Compound  Symmetry  System  lab value  Theory  Remark  Result
Sc₂InAl₂N₅  No. 71  pressure: 4.5 GPa  -  r2SCAN+rVV10  -  computed band gap 1.80 eV
Ba₂TiSnO₆  No. 25  -  -  revPBE  -  electron effective mass 0.34 m_e
GeBiGaSe4  I-4m2  -  -  DFT-PBE  -  density of states within about 0.2 eV of the Fermi level 0.156 states/eV per atom
ZnGe2HfO5  P3m1  -  -  HSE06@PBE  doubtful: the step to a band edge, which was taken from another method's bands, may not hold here  computed band gap 1.93 eV
Sc₂ZnSiO₆  No. 14  +0.75% [100]/[010] shear strain  -  HSEsol  -  computed smallest direct gap 6.281 eV
LaY₂ScO₆  No. 146  under uniaxial strain of +1% in the [112̄0] direction  -  DFT (LDA)  -  energy relative to the unstrained cell 0.873 meV/atom; uniaxial stress, positive in tension 2.068 GPa
NbZrCN  No. 123  -  -  DFT-PBEsol  -  formation energy -1.25 eV/atom
Co2PtNi2  R3m  +2.4% biaxial strain in the (0001) plane  -  LDA (VWN)  -  magnetic moment 0.99 μB/atom
Sn₂GeSi₃N₈  No. 6  +0.5% biaxial strain parallel to (001)  -  DFT-PBE  -  computed smallest direct gap 2.046 eV
SnGeS2  P4/mmm  -  -  DFT (LDA)  doubtful  elastic constant C44 21.05 GPa; Poisson's ratio (Hill average) 0.278; longitudinal speed of sound in a polycrystal 4.846 km/s; transverse speed of sound in a polycrystal 2.689 km/s; elastic Debye temperature 322.7 K
Cu₁₂AlZnBi₂  No. 187  under uniaxial strain of -1.6% in the [112̄0] direction  -  DFT-PBEsol  -  lattice constant c 8.427 Å; density 9.688 g/cm³; mean distance to the nearest neighbour 2.552 Å; shortest distance from Al to its first shell of neighbours 2.622 Å; longest distance from Al to its first shell of neighbours 2.764 Å; mean transverse strain 0.615 %
β-diniobium nitride  No. 162  -  formation enthalpy -255.6 kJ/mol, or -0.8832 eV/atom (298.15 K, combustion bomb calorimetry)  SevenNet-0 (machine-learned potential)  -  formation energy -0.87 eV/atom